DFT results

[PET-MAD-S 1.6+D3(BJ) (machine-learned potential)] As2S2Se [#166], +0.75% biaxial strain parallel to (0001): volume = 21.3 Å³/atom
[r2SCAN] In3Pd [#59]: volume = 22.3 Å³/atom
[PBEsol] Ga2Se2Te [#109], -0.5% biaxial strain parallel to (100): volume = 28.1 Å³/atom; vs experiment: unstrained Ga2Se2Te (I41md): volume 28.26 Å³/atom (diffraction)
[PBEsol] Ce2Se2BrCl [P-4m2], -1% uniaxial strain along [001]: volume = 24.1 Å³/atom
[PBEsol] SnV7 [#139]: volume = 13.9 Å³/atom
[PBEsol] Mg4Zn4S7Se [P3m1], -3% biaxial strain in the (10-10) plane: volume = 20.6 Å³/atom
[PBEsol] B5NPSb3 [Cm]: volume = 13.9 Å³/atom
[HSE06] CuNiSn [#189]: volume = 14.8 Å³/atom
[HISS+SOC] Nb2GaC MAX phase [P63/mmc], -0.5% uniaxial strain along [0001]: volume = 14.1 Å³/atom
[r2SCAN] HfNO2Y [#24], at 20 gigapascals: volume = 11.9 Å³/atom
[r2SCAN+D3(BJ)] GeF4 [C2/c] (remark: doubtful: two programs disagree under rVV10): volume = 13.9 Å³/atom; vs experiment: GeF4 (I-43m): volume 16.50 Å³/atom (diffraction)
[r2SCAN] AlYZn [#194], -2.4% biaxial strain parallel to (0001): volume = 20.2 Å³/atom
[PBEsol] Ga2SeTe2 [#44]: volume = 28.8 Å³/atom
[r2SCAN] Si4Zr5 [#166], +1.5% biaxial strain parallel to (0001): volume = 20.5 Å³/atom
[vdW-DF-C09] SrLiAs [P63/mmc]: volume = 23.2 Å³/atom; vs experiment: SrLiAs (Pnma): volume 23.13 Å³/atom (295 K, diffraction)
[SOGGA] AsGePPbSn [#1]: volume = 25.3 Å³/atom
[r2SCAN+rVV10] Pd3Ta [#59]: volume = 15.1 Å³/atom; vs experiment: Pd3Ta (I4/mmm): volume 15.01 Å³/atom (diffraction)
[r2SCAN] AuLuO2 [#166]: volume = 15.7 Å³/atom
[PBEsol] Sc3Pt2Ga [Immm]: volume = 18.3 Å³/atom
[PET-OMAD-S (machine-learned potential)] Pd8Rh [#139], +2.25% biaxial strain parallel to (001): volume = 14.6 Å³/atom
[HSE06] Ni6PtW [#123]: volume = 11.7 Å³/atom
[r2SCAN+rVV10] S3SeVZr [#6]: volume = 21.0 Å³/atom
[PBEsol] K2NaZrOF5 [I4mm]: volume = 15.9 Å³/atom
[r2SCAN] CTa [#194]: volume = 13.1 Å³/atom; vs experiment: CTa (Fm-3m): volume 11.04 Å³/atom (diffraction)
[LDA] Sc3InAlN5 [R3m]: volume = 10.6 Å³/atom
[LDA] In3Te [#44]: volume = 27.5 Å³/atom
[r2SCAN] BaCa2N4SrZn2 [#38]: volume = 18.7 Å³/atom
[LDA] HfNi7 [P-6m2] (remark: doubtful): volume = 11.0 Å³/atom
[r2SCAN] Mo4Cu3 [Fmmm], +1.2% uniaxial strain along [001]: volume = 14.0 Å³/atom
[r2SCAN] Sr2Ge3Se8 [C2/m]: volume = 27.0 Å³/atom
[HSE06+D3] GeH8 [#119], at 1 gigapascals (remark: doubtful: two programs disagree under rev-vdW-DF2): volume = 10.3 Å³/atom
[r2SCAN] Nb4PtRu5 [#12]: volume = 15.5 Å³/atom